| crystal | space group | case | functional | remark | ω_max(Γ) [cm-1] | expt. |
|---|---|---|---|---|---|---|
| La3Au3Bi2SbH3 | R3 | - | PET-OMAD-S (machine-learned potential) | without LO-TO splitting | 1399 | - |
| Zr3Au2In | P4/mmm | - | DFT (PBEsol) | without LO-TO splitting | 188 | - |
| BaGa2Se4 | I4/m | - | DFT (PBEsol) | without LO-TO splitting | 283 | - |
| zincblende ZnSe | - | at a pressure of 0.5 GPa | N12-SX | without LO-TO splitting | 212 | ZnSe (zincblende, F-43m) at ambient pressure: highest zone-centre phonon 207 cm⁻¹ (Raman scattering) |
| TaW3Mo4 | Pmm2 | - | PET-OMAD-S (machine-learned potential) | without LO-TO splitting | 251 | - |
| Ti4PN2S | P-6m2 | - | DFT (PBEsol) | without LO-TO splitting | 578 | - |
| BaIn4Ge2Si | P4/mmm | - | SevenNet-l3i5 (machine-learned potential) | without LO-TO splitting | 160 | - |
| Ba2Sn | I4/mmm | - | hybrid DFT (HSE06) | doubtful: it relaxed to a cell whose proportions differ from the given one's by over 8%; without LO-TO splitting | 95 | - |
| KNa2Bi | Fm-3m | - | DFT (PBEsol) | without LO-TO splitting | 147 | - |
| TaTi3Si2Ge2 | Pmmm | - | MACE-MPA-0 (machine-learned potential) | without LO-TO splitting | 330 | - |
| BeCdGeS3O | P1 | -2% equibiaxial strain in (010) | DFT (PBEsol) | without LO-TO splitting | 814 | - |
| Ag2HgSbTe4 | I-42m | - | DFT (r2SCAN) | without LO-TO splitting | 151 | - |
| CsKOsO4 | I-4 | - | DFT (PBEsol) | without LO-TO splitting | 884 | - |
| Ca4Bi2O | I4/mmm | sheared by +2.25% between the [001] and [110] axes | DFT (PBEsol) | without LO-TO splitting | 313 | - |
| CSi3 | P-6m2 | - | GFN1-xTB (tight binding) | without LO-TO splitting | 675 | - |
| CsRbOsO4 | I-4 | - | hybrid DFT (HSE06) | without LO-TO splitting | 923 | - |
| MgLu2Ag | Fm-3m | - | hybrid DFT (HSE06) | without LO-TO splitting | 228 | - |
| Ti2VSi2 | P4/mbm | - | DFT (PBEsol) | without LO-TO splitting | 484 | - |
| Cd3Hg2S4Te | Imm2 | +3% equibiaxial strain in (100) | N12 | without LO-TO splitting | 260 | - |
| Mn3FeNi2 | P4/mmm | - | SevenNet-l3i5 (machine-learned potential) | doubtful: it relaxed to a cell whose proportions differ from the given one's by over 8%; without LO-TO splitting | 280 | - |
| CaOsRuO6 | P312 | in the unit cell of SrOsRuO6 | MACE-MPA-0 (machine-learned potential) | without LO-TO splitting | 563 | - |
| CrRu2Zn | Fm-3m | at 10 GPa | hybrid DFT (HSE06) | without LO-TO splitting | 269 | - |
| CdHg4SeTe4 | R3m | +4.5% biaxial strain in the (11-20) plane, other dimensions held | DFT (r2SCAN) | without LO-TO splitting | 154 | - |
| Li2CaThTe4 | P2/m | - | PET-OMat-S (machine-learned potential) | without LO-TO splitting | 222 | - |